Calculated properties

| compound | space group | system | method | remark | result | measured |
|---|---|---|---|---|---|---|
| hexagonal Cs₂MnGe₃O₉ | P6₃/m, #176 | - | PBE+U | - | maximum atom-resolved spin moment 3.130 μB | - |
| GeBi₂Te₄ | - | sheet | DFT-PBE | doubtful | IP 4.6 eV | - |
| IrCuAl2 | P4/mmm | - | SevenNet-0 (machine-learned potential) | - | B0 184 GPa | - |
| orthorhombic MgZn₃O₄ | Amm2, #38 | +2% strain applied along the [100] axis | DFT-PBEsol | - | largest Zn–ligand distance in the first coordination shell 2.025 Å; average lateral strain -0.945 % | - |
| rhombohedral InGaZnO₄ | R3m, #160 | - | optB88-vdW | - | theoretical band gap Eg 1.2 eV | InGaZnO4 (R-3m): band gap = 3.5 eV (single crystal) |
| tetragonal Sr₂PtTeO₆ | I4/m, #87 | 2 GPa | DFT-PBE | - | relative volume change -1.360 % | - |
| monoclinic Hf₂ZrTiO₈ | C2/m, #12 | -0.75% equibiaxial strain in (001) | DFT-PBE | - | largest Hf–ligand distance in the first coordination shell 2.101 Å; out-of-plane strain normal to (001) 0.909 % | - |
| cubic BePr₃PSe₄ | P-43m, #215 | 2 GPa | DFT-PBEsol | - | net magnetization 0.7 Bohr magnetons per atom | - |
| orthorhombic AlB₃As₄ | Amm2, #38 | - | optB86b-vdW | doubtful | harmonic mean of the directional hole effective masses 0.641 m_0 | - |
| cubic perovskite CsPbF₃ | - | - | DFT-PBEsol | without LO-TO splitting | ω_max(Γ) 161 cm-1 | - |
| monoclinic Sc₅AlN₆ | C2/m, #12 | +2.25% [100] uniaxial strain, lateral dimensions fixed | mBJ | - | theoretical band gap Eg 1.2 eV | - |
| rhombohedral LiMnPO₄ | R-3, #148 | - | PBE+U | not the ground state; doubtful: it includes the strain energy of another functional's geometry | total-energy difference E − E_Pnma 84.03 meV atom⁻¹ | - |
| tetragonal TbTe | I4/mmm, #139 | - | SevenNet-l3i5 (machine-learned potential) | not the ground state | average volume per atom 30 Å3/atom | TbTe (Fm-3m): volume = 28.51 Å³/atom (diffraction) |
| AlB2N3 | Fmm2 | at 3 GPa | r2SCAN+rVV10 | - | theoretical band gap Eg 3.0 eV | - |
| GeSn5N8 | I-4 | - | PET-OMat-S (machine-learned potential) | - | elastic stiffness coefficient c44 75.78 GPa; ν (Hill average) 0.288; Vickers hardness (empirical model) 6.776 GPa | - |
| ScInAlN3 | Cm | Cm order with 29% unlike pairs | DFT (LDA) | - | average volume per atom 13 Å3/atom | - |
| trigonal CdZrCSe | P3m1, #156 | - | DFT-PBEsol | - | frequency of the lowest Γ-point optical mode (negative values denote imaginary frequencies) 74.37 cm-1 | - |
| orthorhombic HfTa₂ZrSi₄ | Pmm2, #25 | - | rev-vdW-DF2 | - | electronic DOS in a window of about ±0.2 eV centered on the Fermi energy 0.463 states/eV per atom | - |
| trigonal Mg₃PSb | P3m1, #156 | 2 GPa | RPBE | - | average volume per atom 23 Å3/atom | - |
| orthorhombic HoMn₄Fe₂Al₆ | Immm, #71 | - | DFT-PBE | - | length of lattice vector a 5.039 Å; length of lattice vector b 8.548 Å; c 8.661 Å | - |
| monoclinic Li₄SiCS₆ | C2, #5 | - | DFT-PBEsol | - | theoretical band gap Eg 1.0 eV | - |
| cubic PtP₂ | Pa-3, #205 | fixed PtAs₂ cell | DFT-PBEsol | - | elastic stiffness coefficient c44 76.17 GPa; ν (Hill average) 0.107; polycrystalline longitudinal sound velocity 5.067 km s⁻¹; speed of sound (shear waves, polycrystal) 3.362 km s⁻¹; θD from the mean sound velocity 419.0 K | - |
| CoNi2Si6 | Immm | -2.4% biaxial strain in the (001) plane | DFT (LDA) | - | largest Ni–ligand distance in the first coordination shell 2.313 Å; out-of-plane strain normal to (001) 1.893 % | - |
| cubic Sr₂FeOsO₆ | Fm-3m, #225 | -1.5% equibiaxial strain in (111) | PET-OMat-S (machine-learned potential) | - | average volume per atom 12 Å3/atom | - |